## C42H24N16Te2 [P-1]
TPSSh results
remark: doubtful: the gap is so narrow that the bands may be crossed or inverted
theoretical electronic band gap: 0.12 eV

## LiH4PCO3 [P21/c], -1.2% uniaxial strain along [010]
r2SCAN+D3(BJ) results
remark: doubtful
m_h* (harmonic average over directions): 4.364 m_e

## MgNi6Ga [P4/mmm]
AM05 results
electronic density of states near the Fermi level (within about 0.2 eV): 1.027 states/eV per atom
spin polarization near the Fermi level: -47.68 %
highest spin magnetic moment among all atomic sites: 0.371 μ_B

## MoFe2B4 [Immm], +2% biaxial strain in the (001) plane
r2SCAN meta-GGA results
remark: doubtful
lattice parameter c: 12.55 angstrom
ε_⊥ (normal to the (001) plane): -0.872 %
observed: MoFe2B4 (Immm): a = 2.987, b = 3.097, c = 12.75 Å (single crystal, 293 K, single-crystal X-ray diffraction, on the paper's own axes)

## α-molybdenum diboride [P6/mmm], (11-20) biaxial strain, ε = -1.5%
DFT (PBEsol) results
V/N: 8.4 Å^3/atom
observed: unstrained MoB2 (P6/mmm): volume = 8.14 Å³/atom (diffraction)

## SrMo2O4 [Imma]
DFT (PBEsol) results
formation energy from the elements: -1.92 eV per atom

## yttrium dicarbide [C2/m]
r2SCAN meta-GGA results
K_0: 121 GPa

## ordered AlP0.6As0.4 [C2]
r2SCAN+D3(BJ) results
m_h* (harmonic average over directions): 0.329 m_e

## KCdCO3F [P-6m2]
GLLB-SC results
theoretical minimum direct energy gap: 4.448 eV
observed: optical gap = 5.46 eV (powder, UV-vis diffuse reflectance)

## KBaP [F-43m], (110) biaxial strain, ε = -2.4%
HSE06 hybrid DFT results
remark: doubtful
m_h* (harmonic average over directions): 1.211 m_e

## ordered RbAuSe0.5S2.5 [C2], using the K2Au2SeS5 cell parameters
HSE06 hybrid DFT results
theoretical minimum direct energy gap: 2.908 eV

## TiRhCu2 [I4/mmm]
BLYP results
electronic density of states near the Fermi level (within about 0.2 eV): 0.477 states/eV per atom
mean Fermi speed: 3.511 10⁵ m/s